Relaxed structures from a DFT study of Pt on Ge's site in GeO2 (P3121)

They can include metastable forms and reference structures, such as a clean host or a free molecule. Learned potentials proposed many of the starting structures, and made any amorphous part.

A periodic cell (Ge23O48Pt, atomic moments summing to 1.8 μB), relaxed in r2SCAN with forces of up to 0.16 eV/Å left:
72
Lattice="-4.9875 -8.6387 0 -9.9751 0 0 0 0 -11.3487" pbc="T T T"
Ge -8.605 -6.272 -11.347
Ge -11.089 -1.978 -11.332
O -9.275 -4.723 -10.852
O -1.748 -0.404 -10.874
O -6.361 -0.151 -10.946
O -4.242 -4.824 -10.793
O -14.031 -7.797 -10.418
O -6.25 -2.922 -10.001
O -8.757 -7.318 -9.936
O -11.341 -3.045 -9.942
Ge -5.284 -4.304 -9.469
Pt -7.593 -0.022 -9.453
Ge -2.723 -0.008 -9.457
Ge -10.274 -4.355 -9.443
O -6.353 -5.612 -8.968
O -3.763 -1.344 -8.982
O -11.249 -5.731 -8.912
O -9.05 -0.86 -8.478
O -4.288 -3.935 -8.057
O -9.227 -3.841 -8.119
O -11.335 -8.509 -7.975
O -6.745 -8.251 -8.035
Ge -6.107 -6.679 -7.577
Ge -3.618 -2.385 -7.568
Ge -10.962 -6.812 -7.533
Ge -8.683 -2.296 -7.474
O -4.396 -6.855 -7.185
O -9.273 -6.865 -7.076
O -6.987 -2.603 -7.093
O -1.956 -2.648 -7.041
O -11.858 -6.162 -6.157
O -4.451 -1.677 -6.179
O -6.846 -6.003 -6.116
O -9.446 -1.834 -5.954
Ge -13.561 -6.276 -5.725
Ge -6.128 -1.926 -5.705
Ge -8.526 -6.202 -5.623
Ge -1.18 -1.986 -5.596
O -9.225 -4.663 -5.15
O -4.17 -4.696 -5.205
O -6.788 -0.384 -5.177
O -1.785 -0.39 -5.176
O -13.842 -7.351 -4.351
O -8.8 -7.293 -4.261
O -6.272 -3.001 -4.314
O -11.354 -3.052 -4.204
Ge -5.228 -4.332 -3.835
Ge -7.805 -0.007 -3.782
Ge -2.794 -0.004 -3.783
Ge -10.22 -4.318 -3.727
O -6.355 -5.602 -3.354
O -3.803 -1.361 -3.309
O -11.261 -5.651 -3.249
O -8.85 -1.302 -3.208
O -11.769 -8.271 -2.393
O -6.777 -8.259 -2.386
O -9.156 -3.958 -2.361
O -4.23 -3.988 -2.415
Ge -6.162 -6.668 -1.962
Ge -11.113 -6.73 -1.861
Ge -3.529 -2.449 -1.945
Ge -8.568 -2.381 -1.837
O -4.454 -6.835 -1.601
O -9.435 -6.976 -1.389
O -1.851 -2.653 -1.446
O -6.865 -2.502 -1.407
O -11.97 -6.058 -0.468
O -6.942 -6.008 -0.518
O -4.28 -1.782 -0.495
O -9.377 -1.81 -0.372
Ge -3.688 -6.369 -0.083
Ge -5.968 -1.845 -0.035

A periodic cell (Ge23O48Pt, charge +2), relaxed in r2SCAN with forces of up to 0.22 eV/Å left:
72
Lattice="-4.9875 -8.6387 0 -9.9751 0 0 0 0 -11.3487" pbc="T T T"
Ge -8.623 -6.252 -11.322
O -4.371 -4.542 -10.966
O -9.235 -4.665 -10.863
O -1.754 -0.391 -10.904
O -6.605 -0.295 -10.837
O -4.444 -7.103 -10.054
O -8.752 -7.289 -9.899
O -11.185 -2.925 -9.874
O -6.327 -2.871 -9.943
O -7.625 -0.628 -9.92
Ge -5.338 -4.25 -9.509
Ge -2.728 -0.009 -9.487
Ge -10.219 -4.325 -9.447
O -11.208 -5.72 -8.968
O -3.804 -1.305 -8.99
O -6.474 -5.475 -8.949
Pt -13.266 -7.958 -8.844
O -6.647 -8.245 -8.115
O -4.255 -3.973 -8.142
O -9.176 -4.159 -8.021
Ge -6.103 -6.635 -7.688
Ge -3.631 -2.414 -7.633
O -12.04 -8.003 -7.397
O -4.315 -6.783 -7.353
Ge -10.963 -6.561 -7.438
O -1.964 -2.636 -7.117
O -9.322 -6.986 -6.994
O -6.99 -2.822 -6.808
Ge -8.663 -3.263 -6.639
O -6.8 -6.039 -6.167
O -4.431 -1.737 -6.215
O -11.804 -5.674 -6.142
O -9.512 -1.825 -6.128
Ge -13.453 -6.211 -5.788
Ge -1.253 -1.924 -5.68
Ge -8.438 -6.329 -5.621
Ge -6.015 -2.016 -5.536
O -4.289 -4.748 -5.262
O -9.082 -4.608 -5.273
O -1.838 -0.347 -5.193
O -6.525 -0.426 -5.011
O -13.728 -7.394 -4.52
O -11.349 -3.047 -4.309
O -8.755 -7.251 -4.175
O -6.241 -3.089 -4.162
Ge -5.213 -4.464 -3.782
Ge -10.257 -4.301 -3.781
Ge -7.725 -0.006 -3.795
Ge -2.816 -0.055 -3.74
O -6.313 -5.769 -3.36
O -11.211 -5.696 -3.337
O -3.808 -1.446 -3.349
O -8.78 -1.346 -3.347
O -9.172 -3.965 -2.455
O -4.162 -4.092 -2.405
O -6.804 -8.372 -2.332
O -11.868 -8.21 -2.307
Ge -6.191 -6.777 -1.913
Ge -3.587 -2.494 -1.93
Ge -8.591 -2.378 -1.925
Ge -11.164 -6.669 -1.84
O -4.489 -6.943 -1.494
O -1.921 -2.725 -1.398
O -6.915 -2.613 -1.444
O -9.514 -6.964 -1.322
O -4.397 -1.7 -0.567
O -12.041 -5.974 -0.459
O -6.967 -6.023 -0.523
O -9.418 -1.725 -0.516
Ge -3.784 -6.13 -0.105
Ge -6.05 -1.966 -0.069
Ge -11.09 -1.962 -0.021

A periodic cell (Ge23O48Pt, charge +4, atomic moments summing to 1.8 μB), relaxed in r2SCAN with forces of up to 0.79 eV/Å left:
72
Lattice="-4.9875 -8.6387 0 -9.9751 0 0 0 0 -11.3487" pbc="T T T"
Ge -8.54 -6.306 -11.311
Ge -5.966 -1.798 -11.295
Ge -10.989 -2.057 -11.236
O -11.143 -8.607 -11.149
O -9.291 -4.779 -10.854
O -1.665 -0.478 -10.825
O -4.148 -4.588 -10.747
O -13.92 -8.207 -10.42
Pt -12.112 -7.367 -10.099
O -8.743 -7.381 -9.939
O -6.301 -2.798 -9.894
O -11.164 -3.049 -9.764
O -4.239 -7.139 -9.735
Ge -10.183 -4.442 -9.394
Ge -5.342 -4.217 -9.447
Ge -2.704 -0.073 -9.446
O -11.194 -5.959 -8.998
O -6.389 -5.57 -9.032
O -3.775 -1.372 -8.959
O -11.94 -8.291 -8.377
O -6.684 -8.254 -8.072
O -4.334 -3.971 -8.032
O -9.233 -4.416 -7.923
Ge -6.166 -6.639 -7.624
Ge -3.663 -2.421 -7.549
Ge -11.158 -7.018 -7.395
O -4.484 -6.785 -7.125
O -9.489 -7.237 -6.953
O -2.031 -2.755 -6.99
O -7.006 -3.07 -6.709
Ge -8.708 -3.416 -6.591
O -7.034 -5.992 -6.215
O -4.519 -1.683 -6.19
O -11.935 -6.086 -6.146
O -9.512 -1.94 -6.137
Ge -3.67 -6.226 -5.677
Ge -8.623 -6.426 -5.65
Ge -6.11 -2.03 -5.569
Ge -1.238 -1.971 -5.638
O -6.849 -0.444 -5.308
O -9.213 -4.699 -5.238
O -1.832 -0.373 -5.214
O -4.167 -4.638 -5.075
O -13.829 -7.315 -4.302
O -8.814 -7.321 -4.155
O -11.302 -2.981 -4.177
O -6.142 -2.907 -4.016
Ge -7.788 -0.013 -3.861
Ge -2.797 -0.079 -3.771
Ge -5.238 -4.371 -3.719
Ge -10.2 -4.237 -3.683
O -6.345 -5.656 -3.31
O -3.738 -1.499 -3.286
O -8.783 -1.332 -3.258
O -11.244 -5.566 -3.205
O -11.668 -8.29 -2.523
O -6.784 -8.376 -2.356
O -9.014 -3.962 -2.428
O -4.112 -4.093 -2.185
Ge -11.009 -6.787 -1.953
Ge -6.215 -6.777 -1.945
Ge -8.487 -2.365 -1.857
Ge -3.452 -2.37 -1.8
O -4.498 -6.842 -1.492
O -9.383 -6.971 -1.376
O -6.8 -2.444 -1.348
O -1.858 -2.855 -1.25
Ge -3.761 -5.393 -0.873
O -12.089 -6.137 -0.555
O -6.9 -6.023 -0.507
O -9.324 -1.834 -0.397
O -4.266 -1.724 -0.397

A periodic cell (Ge23O48Pt, charge -2), relaxed in r2SCAN with forces of up to 0.35 eV/Å left:
72
Lattice="-4.9875 -8.6387 0 -9.9751 0 0 0 0 -11.3487" pbc="T T T"
Ge -13.592 -6.447 -11.344
Ge -11.071 -2.054 -11.288
Ge -5.95 -1.68 -11.285
O -1.68 -0.444 -10.882
O -4.205 -4.867 -10.775
O -9.297 -4.742 -10.835
O -6.18 -0.028 -10.742
O -13.909 -7.888 -10.432
O -8.664 -7.302 -10.016
O -6.219 -2.926 -10.032
O -11.357 -3.126 -9.916
Ge -5.261 -4.298 -9.493
Ge -2.701 -0.025 -9.51
Ge -10.318 -4.475 -9.4
Pt -7.559 -0.047 -9.212
O -3.688 -1.404 -9.059
O -11.32 -5.847 -8.969
O -6.367 -5.587 -9
O -9.093 -0.804 -8.163
O -9.293 -3.904 -8.086
O -4.276 -3.922 -8.07
O -6.819 -8.234 -8.044
Ge -11.194 -7.187 -7.719
O -6.16 -0.407 -7.666
Ge -6.226 -6.643 -7.588
Ge -3.579 -2.38 -7.593
Ge -8.748 -2.349 -7.416
O -9.471 -6.934 -7.23
O -4.554 -6.828 -7.121
O -7.08 -2.801 -7.018
O -1.926 -2.634 -7.027
O -11.951 -6.349 -6.311
O -7.072 -5.988 -6.189
O -4.37 -1.695 -6.18
Ge -6.144 -1.691 -5.992
Ge -8.776 -6.243 -5.788
O -9.449 -2.024 -5.803
Ge -13.602 -6.293 -5.728
Ge -1.196 -1.98 -5.551
O -9.411 -4.708 -5.222
O -4.099 -4.663 -5.24
O -1.752 -0.351 -5.18
O -6.856 -0.295 -5.165
O -6.176 -2.764 -4.47
O -8.897 -7.304 -4.368
O -13.882 -7.313 -4.303
O -11.424 -3.02 -4.138
Ge -5.214 -4.12 -3.966
Ge -7.764 -8.523 -3.816
Ge -12.818 -8.614 -3.749
Ge -10.247 -4.28 -3.732
O -6.292 -5.428 -3.421
O -3.737 -1.239 -3.261
O -11.27 -5.619 -3.232
O -8.895 -1.224 -3.11
O -6.748 -8.051 -2.462
O -4.243 -3.862 -2.497
O -11.774 -8.233 -2.371
O -9.093 -3.916 -2.432
Ge -6.067 -6.482 -2.026
Ge -3.523 -2.373 -1.93
Ge -11.108 -6.697 -1.844
Ge -8.525 -2.354 -1.802
O -4.407 -6.756 -1.569
O -9.403 -6.926 -1.453
O -1.851 -2.655 -1.425
O -6.828 -2.367 -1.354
O -6.932 -5.867 -0.599
O -11.941 -5.985 -0.475
O -4.265 -1.729 -0.477
O -9.36 -1.914 -0.315
Ge -8.567 -6.233 -0.057

A periodic cell (Ge23O48Pt, charge -1, atomic moments summing to 0.9 μB), relaxed in r2SCAN with forces of up to 0.19 eV/Å left:
72
Lattice="-4.9875 -8.6387 0 -9.9751 0 0 0 0 -11.3487" pbc="T T T"
Ge -8.606 -6.27 -11.346
Ge -11.116 -2.008 -11.328
Ge -5.97 -1.767 -11.343
O -6.277 -0.058 -10.967
O -1.758 -0.425 -10.868
O -9.29 -4.735 -10.842
O -13.952 -8.04 -10.695
O -4.212 -4.939 -10.738
O -11.401 -3.087 -9.955
O -6.232 -2.949 -10.037
O -8.746 -7.319 -9.94
Ge -5.281 -4.328 -9.489
Pt -7.54 -0.008 -9.452
Ge -2.728 -0.016 -9.454
Ge -10.285 -4.353 -9.428
O -6.388 -5.604 -8.97
O -3.771 -1.348 -8.982
O -11.234 -5.735 -8.888
O -9.023 -0.657 -8.323
O -9.243 -3.735 -8.155
O -4.318 -3.93 -8.055
O -6.771 -8.243 -8.022
O -11.287 -8.604 -7.908
Ge -10.985 -6.89 -7.552
Ge -6.137 -6.663 -7.575
Ge -3.645 -2.385 -7.564
Ge -8.697 -2.178 -7.503
O -4.426 -6.791 -7.195
O -9.285 -6.843 -7.09
O -7.028 -2.617 -7.08
O -1.981 -2.641 -7.036
O -11.87 -6.187 -6.174
O -4.464 -1.682 -6.165
O -6.87 -5.991 -6.11
O -9.457 -1.865 -5.927
Ge -13.569 -6.264 -5.736
Ge -6.16 -1.893 -5.734
Ge -8.558 -6.185 -5.635
Ge -1.19 -1.984 -5.596
O -4.165 -4.681 -5.2
O -9.254 -4.649 -5.163
O -6.819 -0.367 -5.164
O -1.804 -0.388 -5.175
O -13.879 -7.347 -4.372
O -8.812 -7.277 -4.268
O -6.283 -2.966 -4.33
O -11.375 -3.044 -4.196
Ge -5.248 -4.3 -3.853
Ge -12.824 -8.625 -3.773
Ge -7.784 -8.615 -3.778
Ge -10.222 -4.297 -3.725
O -6.388 -5.557 -3.365
O -3.824 -1.311 -3.283
O -11.243 -5.642 -3.248
O -8.89 -1.257 -3.158
O -11.777 -8.245 -2.408
O -6.767 -8.217 -2.397
O -4.256 -3.951 -2.433
O -9.12 -3.937 -2.391
Ge -6.151 -6.621 -1.974
Ge -11.109 -6.719 -1.851
Ge -3.553 -2.426 -1.939
Ge -8.562 -2.362 -1.815
O -4.441 -6.728 -1.663
O -1.863 -2.629 -1.473
O -9.419 -6.958 -1.408
O -6.859 -2.428 -1.39
O -11.975 -6.016 -0.493
O -6.944 -5.994 -0.519
O -4.271 -1.806 -0.462
O -9.397 -1.919 -0.331
Ge -13.642 -6.48 -0.081

A periodic cell (Ge23O48Pt, charge +1, atomic moments summing to 0.9 μB), relaxed in r2SCAN with forces of up to 0.13 eV/Å left:
72
Lattice="-4.9875 -8.6387 0 -9.9751 0 0 0 0 -11.3487" pbc="T T T"
Ge -11.074 -1.946 -11.347
O -6.626 -0.316 -11.089
O -9.271 -4.721 -10.874
O -1.73 -0.377 -10.867
O -4.227 -4.785 -10.788
O -13.894 -7.703 -10.313
O -8.799 -7.338 -9.954
O -11.32 -3.009 -9.951
O -6.265 -2.944 -9.994
Ge -10.267 -4.333 -9.476
Pt -7.476 -0.027 -9.461
Ge -2.735 -0.005 -9.461
Ge -5.279 -4.321 -9.445
O -6.333 -5.644 -8.97
O -3.804 -1.319 -8.976
O -11.265 -5.7 -8.928
O -8.915 -0.94 -8.572
O -9.214 -3.875 -8.131
O -6.731 -8.27 -8.047
O -4.29 -3.93 -8.043
O -11.585 -8.348 -7.852
Ge -6.09 -6.705 -7.57
Ge -3.624 -2.372 -7.569
Ge -10.993 -6.651 -7.467
Ge -8.634 -2.357 -7.468
O -4.379 -6.865 -7.163
O -9.313 -6.876 -7.064
O -6.939 -2.605 -7.087
O -1.955 -2.634 -7.07
O -4.448 -1.652 -6.181
O -11.888 -6.038 -6.098
O -6.845 -6.017 -6.124
O -9.451 -1.78 -6.027
Ge -3.62 -6.247 -5.688
Ge -6.108 -1.926 -5.669
Ge -8.518 -6.211 -5.62
Ge -1.182 -1.961 -5.631
O -9.23 -4.662 -5.187
O -4.218 -4.673 -5.186
O -6.787 -0.379 -5.182
O -1.779 -0.367 -5.192
O -13.843 -7.337 -4.324
O -8.795 -7.287 -4.252
O -6.295 -2.996 -4.285
O -11.351 -3.03 -4.241
Ge -7.767 -8.637 -3.787
Ge -10.248 -4.322 -3.775
Ge -5.252 -4.325 -3.796
Ge -7.805 -0.006 -3.787
O -11.286 -5.655 -3.288
O -6.344 -5.624 -3.324
O -3.8 -1.355 -3.327
O -8.851 -1.315 -3.242
O -11.761 -8.275 -2.401
O -6.765 -8.278 -2.381
O -9.215 -3.978 -2.384
O -4.237 -3.978 -2.385
Ge -3.523 -2.43 -1.959
Ge -11.091 -6.727 -1.907
Ge -6.156 -6.692 -1.933
Ge -8.605 -2.409 -1.882
O -4.454 -6.887 -1.526
O -6.898 -2.635 -1.477
O -9.429 -6.996 -1.4
O -1.853 -2.631 -1.446
O -11.916 -6.057 -0.481
O -6.939 -6.02 -0.498
O -4.326 -1.76 -0.521
O -9.361 -1.793 -0.403
Ge -13.608 -6.304 -0.088
Ge -6.003 -2.004 -0.116
Ge -8.611 -6.279 -0.008

A periodic cell (Ge23O48Pt, charge +1, atomic moments summing to 2.7 μB), relaxed in r2SCAN with forces of up to 0.21 eV/Å left:
72
Lattice="-4.9875 -8.6387 0 -9.9751 0 0 0 0 -11.3487" pbc="T T T"
Ge -11.092 -1.969 -11.342
O -9.277 -4.719 -10.863
O -1.716 -0.386 -10.862
O -6.376 -0.184 -10.859
O -4.238 -4.781 -10.793
O -13.952 -7.785 -10.515
O -6.268 -2.915 -9.985
O -8.765 -7.318 -9.939
O -11.327 -3.021 -9.934
Ge -10.281 -4.354 -9.463
Ge -5.294 -4.298 -9.455
Pt -7.662 -0.014 -9.461
Ge -2.725 -0.006 -9.462
O -6.338 -5.631 -8.985
O -3.769 -1.34 -8.99
O -11.263 -5.73 -8.933
O -8.961 -0.865 -8.39
O -11.35 -8.477 -8.072
O -6.711 -8.264 -8.057
O -9.22 -3.872 -8.128
O -4.291 -3.933 -8.053
Ge -6.111 -6.683 -7.576
Ge -3.615 -2.381 -7.576
Ge -10.971 -6.774 -7.533
Ge -8.676 -2.381 -7.399
O -4.397 -6.858 -7.186
O -9.291 -6.894 -7.08
O -6.966 -2.597 -7.078
O -1.951 -2.644 -7.053
O -11.872 -6.156 -6.159
O -4.444 -1.663 -6.188
O -6.866 -5.998 -6.132
O -9.465 -1.827 -5.942
Ge -13.577 -6.271 -5.717
Ge -6.103 -1.926 -5.675
Ge -8.54 -6.21 -5.629
Ge -1.211 -1.978 -5.593
O -9.238 -4.659 -5.182
O -4.186 -4.692 -5.2
O -6.79 -0.38 -5.193
O -1.802 -0.377 -5.185
O -13.839 -7.349 -4.346
O -8.816 -7.287 -4.258
O -6.271 -2.996 -4.29
O -11.372 -3.048 -4.205
Ge -10.229 -4.313 -3.752
Ge -5.233 -4.336 -3.82
Ge -7.8 -0.007 -3.786
Ge -2.81 -0.002 -3.787
O -6.37 -5.604 -3.362
O -11.265 -5.654 -3.28
O -3.819 -1.364 -3.321
O -8.847 -1.304 -3.221
O -11.774 -8.272 -2.382
O -6.794 -8.269 -2.386
O -9.179 -3.961 -2.373
O -4.24 -3.989 -2.392
Ge -6.191 -6.673 -1.974
Ge -11.092 -6.725 -1.897
Ge -8.585 -2.386 -1.854
Ge -3.542 -2.437 -1.948
O -4.473 -6.835 -1.619
O -9.43 -6.984 -1.389
O -1.869 -2.651 -1.439
O -6.88 -2.514 -1.414
O -11.952 -6.061 -0.487
O -6.939 -6.007 -0.517
O -4.301 -1.749 -0.503
O -9.376 -1.802 -0.381
Ge -3.686 -6.274 -0.162
Ge -8.604 -6.27 0.001
Ge -5.979 -1.884 -0.046

A periodic cell (Ge23O48Pt, charge +3, atomic moments summing to 0.9 μB), relaxed in r2SCAN with forces of up to 0.82 eV/Å left:
72
Lattice="-4.9875 -8.6387 0 -9.9751 0 0 0 0 -11.3487" pbc="T T T"
Ge -8.532 -6.287 -11.304
Ge -5.968 -1.642 -11.288
Ge -10.993 -2.074 -11.238
O -10.971 -8.509 -11.084
O -9.262 -4.746 -10.862
O -4.18 -4.568 -10.767
O -1.694 -0.499 -10.848
O -14.01 -8.261 -10.391
Pt -12.254 -7.369 -10.108
O -8.661 -7.308 -9.892
O -6.283 -2.711 -9.907
O -4.423 -7.191 -9.748
O -11.131 -3.044 -9.75
Ge -5.363 -4.149 -9.473
Ge -10.168 -4.462 -9.392
Ge -2.683 -0.056 -9.448
O -11.14 -5.953 -9.03
O -6.424 -5.482 -9.015
O -3.748 -1.349 -8.939
O -12.051 -8.266 -8.365
O -6.661 -8.228 -8.078
O -4.338 -3.944 -8.056
O -9.203 -4.412 -7.922
Ge -6.167 -6.596 -7.653
Ge -11.185 -6.992 -7.479
Ge -3.65 -2.414 -7.545
O -4.497 -6.74 -7.125
O -9.532 -7.273 -6.97
O -2.028 -2.783 -6.972
O -6.986 -3.088 -6.685
Ge -8.685 -3.447 -6.573
O -11.921 -6.081 -6.17
O -7.067 -6.003 -6.236
O -4.503 -1.691 -6.174
O -9.497 -1.974 -6.119
Ge -8.655 -6.462 -5.686
Ge -3.645 -6.219 -5.69
Ge -6.097 -2.033 -5.555
Ge -1.22 -2.018 -5.618
O -6.84 -0.457 -5.289
O -9.215 -4.732 -5.232
O -1.812 -0.416 -5.209
O -4.154 -4.639 -5.07
O -13.81 -7.313 -4.315
O -8.816 -7.362 -4.188
O -11.286 -3.031 -4.163
O -6.131 -2.915 -4.004
Ge -7.781 -0.013 -3.852
Ge -2.8 -0.109 -3.785
Ge -5.232 -4.386 -3.718
Ge -10.181 -4.284 -3.655
O -6.35 -5.671 -3.336
O -3.719 -1.54 -3.296
O -8.782 -1.331 -3.257
O -11.216 -5.611 -3.166
O -11.664 -8.314 -2.507
O -6.794 -8.385 -2.37
O -8.968 -3.961 -2.438
O -4.117 -4.116 -2.192
Ge -6.234 -6.784 -1.962
Ge -11.017 -6.827 -1.882
Ge -8.46 -2.359 -1.852
Ge -3.459 -2.395 -1.789
O -4.516 -6.855 -1.519
O -9.35 -6.925 -1.395
O -6.787 -2.408 -1.318
O -1.859 -2.885 -1.249
Ge -3.793 -5.412 -0.868
O -12.132 -6.149 -0.55
O -6.893 -6.013 -0.524
O -9.342 -1.833 -0.42
O -4.257 -1.737 -0.404

A periodic cell (Ge23O48Pt, charge +6), relaxed in r2SCAN with forces of up to 0.88 eV/Å left:
72
Lattice="-4.9875 -8.6387 0 -9.9751 0 0 0 0 -11.3487" pbc="T T T"
Ge -8.529 -6.318 -11.324
Ge -5.967 -1.786 -11.29
Ge -10.981 -2.062 -11.239
O -11.114 -8.565 -11.075
O -9.278 -4.786 -10.877
O -4.167 -4.57 -10.763
O -1.66 -0.48 -10.809
O -13.992 -8.087 -10.421
Pt -12.13 -7.359 -10.059
O -8.733 -7.387 -9.933
O -6.322 -2.788 -9.892
O -4.073 -6.92 -9.758
O -11.138 -3.049 -9.756
Ge -5.367 -4.215 -9.457
Ge -10.143 -4.436 -9.406
Ge -2.712 -0.091 -9.437
O -6.37 -5.615 -9.064
O -11.116 -6.04 -9.028
O -3.799 -1.377 -8.934
O -11.998 -8.288 -8.358
O -6.692 -8.279 -8.057
O -4.344 -3.992 -8.046
O -9.22 -4.46 -7.925
Ge -6.169 -6.657 -7.627
Ge -3.676 -2.448 -7.53
Ge -11.117 -7.055 -7.355
O -4.466 -6.826 -7.155
O -2.048 -2.776 -6.966
O -9.454 -7.279 -6.928
O -7.015 -3.071 -6.722
Ge -8.717 -3.422 -6.604
O -11.934 -6.053 -6.194
O -7.015 -5.99 -6.221
O -9.524 -1.939 -6.172
O -4.542 -1.688 -6.195
Ge -3.662 -6.202 -5.7
Ge -8.604 -6.422 -5.624
Ge -6.134 -2.038 -5.564
Ge -1.237 -1.965 -5.63
O -6.843 -0.429 -5.319
O -9.212 -4.702 -5.235
O -1.851 -0.371 -5.222
O -4.191 -4.627 -5.11
O -13.832 -7.307 -4.336
O -11.29 -2.978 -4.17
O -8.804 -7.31 -4.129
O -6.161 -2.911 -4.014
Ge -7.793 -0.005 -3.871
Ge -2.809 -0.089 -3.765
Ge -5.247 -4.375 -3.731
Ge -10.194 -4.245 -3.676
O -6.333 -5.68 -3.328
O -3.764 -1.498 -3.282
O -8.79 -1.335 -3.282
O -11.258 -5.557 -3.182
O -11.713 -8.281 -2.498
O -6.776 -8.412 -2.353
O -9.012 -3.956 -2.412
O -4.122 -4.092 -2.195
Ge -6.211 -6.805 -1.965
Ge -11.022 -6.782 -1.943
Ge -8.488 -2.35 -1.864
Ge -3.465 -2.372 -1.804
O -4.487 -6.855 -1.507
O -6.795 -2.398 -1.355
O -9.405 -7.036 -1.347
O -1.876 -2.861 -1.231
Ge -3.766 -5.393 -0.893
O -12.105 -6.152 -0.513
O -6.893 -6.045 -0.526
O -9.32 -1.786 -0.405
O -4.26 -1.717 -0.372

A periodic cell (Ge23O48Pt, charge +5, atomic moments summing to 0.9 μB), relaxed in r2SCAN with forces of up to 0.96 eV/Å left:
72
Lattice="-4.9875 -8.6387 0 -9.9751 0 0 0 0 -11.3487" pbc="T T T"
Ge -8.534 -6.304 -11.318
Ge -5.951 -1.805 -11.31
Ge -10.98 -2.072 -11.236
O -11.116 -8.607 -11.119
O -9.291 -4.778 -10.866
O -1.674 -0.494 -10.827
O -4.141 -4.583 -10.748
O -13.958 -8.169 -10.425
Pt -12.109 -7.373 -10.095
O -8.733 -7.369 -9.93
O -6.301 -2.794 -9.9
O -4.187 -7.072 -9.741
O -11.148 -3.042 -9.746
Ge -5.345 -4.221 -9.464
Ge -2.699 -0.064 -9.452
Ge -10.165 -4.439 -9.397
O -11.174 -5.976 -9.004
O -6.388 -5.574 -9.029
O -3.792 -1.345 -8.927
O -11.966 -8.272 -8.37
O -6.666 -8.258 -8.079
O -4.336 -3.969 -8.043
O -9.232 -4.441 -7.916
Ge -6.159 -6.636 -7.614
Ge -3.672 -2.426 -7.531
Ge -11.141 -6.994 -7.382
O -4.47 -6.776 -7.133
O -2.041 -2.756 -6.97
O -9.482 -7.252 -6.94
O -7.011 -3.074 -6.702
Ge -8.713 -3.425 -6.591
O -11.937 -6.064 -6.152
O -7.029 -5.999 -6.209
O -9.519 -1.941 -6.162
O -4.536 -1.682 -6.184
Ge -3.67 -6.216 -5.669
Ge -8.617 -6.428 -5.634
Ge -6.132 -2.032 -5.553
Ge -1.23 -1.962 -5.621
O -6.854 -0.436 -5.305
O -9.212 -4.702 -5.235
O -1.843 -0.369 -5.218
O -4.178 -4.628 -5.085
O -13.83 -7.307 -4.298
O -11.293 -2.98 -4.169
O -8.812 -7.318 -4.139
O -6.138 -2.9 -4
Ge -7.794 -0.006 -3.853
Ge -2.793 -0.076 -3.76
Ge -5.237 -4.371 -3.714
Ge -10.194 -4.242 -3.677
O -6.341 -5.658 -3.311
O -3.733 -1.5 -3.283
O -8.784 -1.337 -3.267
O -11.245 -5.567 -3.198
O -11.678 -8.293 -2.507
O -9.01 -3.966 -2.419
O -6.77 -8.382 -2.35
O -4.106 -4.093 -2.182
Ge -11.006 -6.788 -1.951
Ge -6.205 -6.78 -1.949
Ge -8.49 -2.364 -1.861
Ge -3.438 -2.373 -1.801
O -4.489 -6.841 -1.49
O -9.387 -7.003 -1.36
O -6.799 -2.437 -1.355
O -1.853 -2.876 -1.239
Ge -3.754 -5.391 -0.877
O -12.085 -6.151 -0.536
O -6.893 -6.024 -0.509
O -9.319 -1.82 -0.397
O -4.249 -1.728 -0.389

A periodic cell (Ge23O48Pt, charge -4), relaxed in r2SCAN with forces of up to 0.39 eV/Å left:
72
Lattice="-4.9875 -8.6387 0 -9.9751 0 0 0 0 -11.3487" pbc="T T T"
Ge -13.489 -6.515 -11.004
O -9.299 -4.647 -10.884
O -1.587 -0.259 -10.916
O -4.224 -4.885 -10.749
O -6.231 -2.816 -10.249
O -8.657 -7.198 -9.999
O -11.234 -2.897 -9.997
O -13.679 -7.64 -9.704
Ge -5.296 -4.145 -9.569
Ge -7.627 -8.546 -9.531
Ge -10.341 -4.329 -9.471
O -3.681 -1.231 -9.142
O -11.485 -5.564 -9.038
O -6.428 -5.406 -8.989
O -8.573 -1.736 -9.016
Pt -7.29 -0.118 -8.631
O -6.703 -8.105 -8.105
O -4.424 -3.705 -8.118
O -9.439 -4.154 -7.975
Ge -11.269 -6.878 -7.783
Ge -6.187 -6.493 -7.615
Ge -4.023 -2.043 -7.582
O -5.873 -1.278 -7.637
Ge -8.688 -2.599 -7.523
O -9.546 -6.95 -7.18
O -2.25 -2.419 -7.168
O -4.527 -6.71 -7.117
O -7.303 -3.167 -6.586
O -11.928 -6.051 -6.262
O -7.07 -6.021 -6.166
O -9.656 -1.819 -6.237
Ge -6.206 -1.923 -5.891
Ge -8.783 -6.238 -5.778
O -4.395 -1.888 -5.827
Ge -3.611 -6.152 -5.724
Ge -1.341 -2.048 -5.725
O -7.019 -0.401 -5.419
O -4.245 -4.598 -5.219
O -9.436 -4.744 -5.14
O -1.711 -0.412 -5.124
O -8.824 -7.3 -4.352
O -13.843 -7.224 -4.323
O -11.453 -3.132 -4.291
O -6.266 -2.798 -4.223
Ge -12.828 -8.619 -3.946
Ge -7.702 -8.522 -3.792
Ge -5.199 -4.112 -3.814
Ge -10.388 -4.437 -3.674
O -8.912 -1.247 -3.333
O -6.114 -5.513 -3.228
O -3.731 -1.171 -3.175
O -11.277 -5.779 -3.016
O -11.621 -8.379 -2.707
O -9.19 -3.909 -2.454
O -4.048 -3.88 -2.48
O -6.678 -8.085 -2.421
Ge -8.516 -2.346 -2.005
Ge -3.41 -2.349 -1.916
Ge -5.954 -6.585 -1.834
Ge -11.131 -7.082 -1.613
O -6.828 -2.518 -1.546
O -1.717 -2.502 -1.459
O -9.356 -6.935 -1.433
O -4.414 -7.059 -1.155
O -6.913 -5.835 -0.542
O -4.234 -1.813 -0.474
O -9.242 -1.669 -0.534
O -11.967 -6.043 -0.443
O -11.308 -8.556 -0.184
Ge -5.991 -1.628 -0.219
Ge -8.575 -6.158 -0.065
Ge -10.9 -1.838 -0.006
